Calculated properties

Formula & Space group & System & Method & Remark & top zone-centre optical mode [cm^-1] & lab value \\
\hline
Mn2SSe & P-6m2 & - & SevenNet-l3i5 (machine-learned potential) & doubtful: it relaxed to a cell whose proportions differ from the given one's by over 8%; without LO-TO splitting & 246 & - \\
Sn₃Mg₄SiP₈ & P3m1 & - & DFT-PBE & without LO-TO splitting & 499 & - \\
rock-salt TaC & Fm-3m & - & MS2 & without LO-TO splitting & 559 & - \\
AlTlCO & P6₃mc & - & MACE-MPA-0 (machine-learned potential) & without LO-TO splitting & 578 & - \\
Al₇GaAs₈ & P4̄m2 & - & DFT-PBEsol & without LO-TO splitting & 378 & - \\
GaInRb₂Se₄ & I4̄2m & - & MACE-MPA-0 (machine-learned potential) & without LO-TO splitting & 230 & - \\
Ag2Se & I4/mmm & -1% biaxial strain in the (001) plane & DFT-PBE & without LO-TO splitting & 71 & - \\
TiNb₂Hf₂C₅ & R3m & - & SevenNet-l3i5 (machine-learned potential) & without LO-TO splitting & 656 & - \\
Pd₉Fe₂Mn & P4/mmm & - & MACE-MPA-0 (machine-learned potential) & without LO-TO splitting & 202 & - \\
B2 ruthenium aluminide & Pm3̄m & biaxially strained by -0.75% in the (111) plane & PET-MAD-S 1.6 (machine-learned potential) & without LO-TO splitting & 333 & - \\
AlAgPtRu & F4̄3m & - & DFT-PBEsol & without LO-TO splitting & 255 & - \\
zirconium silicon sulfide (ZrSiS) & P4/nmm & biaxially strained by -1.2% in the (001) plane & MACE-MPA-0+D3(BJ) (machine-learned potential) & without LO-TO splitting & 364 & unstrained ZrSiS (tetragonal PbFCl-type, P4/nmm): highest zone-centre phonon = 347 cm⁻¹ (single crystal, 300 K, Raman spectroscopy) \\
anti-CdCl2-type cesium oxide & - & biaxially strained by -2.25% in the (0001) plane & DFT-PBEsol & without LO-TO splitting & 306 & - \\
cadmium metastannate (CdSnO₃) & Cm & - & SevenNet-0 (machine-learned potential) & without LO-TO splitting & 607 & - \\
Al₅PAs₄ & I4̄ & biaxially strained by -1.5% in the (001) plane & PET-OMat-S+D3(BJ) (machine-learned potential) & without LO-TO splitting & 426 & - \\
Mn₅CdTe₆ & C2/m & - & MACE-MPA-0 (machine-learned potential) & doubtful: it relaxed to a cell whose proportions differ from the given one's by over 8%; without LO-TO splitting & 160 & - \\
NaAg4Sn2 & R-3m & - & SevenNet-0 (machine-learned potential) & without LO-TO splitting & 169 & - \\
Sc₂PbB₂O₇ & R32 & - & MACE-MPA-0 (machine-learned potential) & without LO-TO splitting & 1161 & - \\
Cd2SSe & P3m1 & +1.5% uniaxial strain along [0001], other dimensions held & Stillinger-Weber (force field) & without LO-TO splitting & 359 & - \\
cobalt aluminate spinel & - & biaxially strained by +2.4% in the (001) plane & rigid-ion Morse (force field) & without LO-TO splitting & 917 & unstrained CoAl2O4 (Fd-3m): highest zone-centre phonon = 755 cm⁻¹ (single crystal, Raman) \\
AgO4I & I-42m & +1% biaxial strain in the (001) plane, other dimensions held & PBE+D3(BJ) & without LO-TO splitting & 763 & - \\
zirconium nitride (ZrN) & P6₃/mmc & - & DFT-r2SCAN & without LO-TO splitting & 623 & - \\
RuOCl₂ & - & isolated sheet, under an in-plane biaxial strain of -1% & DFT-PBE & without LO-TO splitting & 844 & - \\
Nb₄HfN₅ & I4/m & - & PET-OMAD-S (machine-learned potential) & without LO-TO splitting & 626 & - \\